bismuth cuprate (Bi₂CuO₄) (P4/ncc, #130) / r2SCAN+U, Reuss's bound at 300 K / Reuss-averaged bulk modulus at 300 K from r2SCAN with a Hubbard U correction: 58.4 GPa
scheelite-type lutetium vanadate (I4₁/a, #88) / r2SCAN+U, Reuss's bound at 300 K / Reuss-averaged bulk modulus at 300 K from r2SCAN with a Hubbard U correction: 158.6 GPa [expt.: LuVO4 (I41/amd): bulk modulus 147 GPa (powder, high-pressure X-ray diffraction in methanol-ethanol)]